Task: estimate the HSE06 result for tetragonal VPd2Ag (P4/mmm) (remark: without LO-TO splitting).
Answer: highest-frequency Γ mode without LO–TO splitting 266 cm^-1

Q: What does PBEsol give for monoclinic SbInS3 (P2_1/m) (remark: without LO-TO splitting)?
A: The highest-frequency Γ mode without LO–TO splitting is 289 cm^-1.

Q: What does r2SCAN give for monoclinic CdInGaSe2Te2 (C2) (at 4 GPa) (remark: without LO-TO splitting)?
A: The highest-frequency Γ mode without LO–TO splitting is 252 cm^-1.

Q: What does SG4 give for alpha-quartz germanium dioxide (-1.5% biaxial strain in the (0001) plane) (remark: without LO-TO splitting)?
A: The highest-frequency Γ mode without LO–TO splitting is 905 cm^-1.
Experiment gives unstrained GeO2 (P3121) a highest zone-centre phonon of 960 cm⁻¹ (Raman).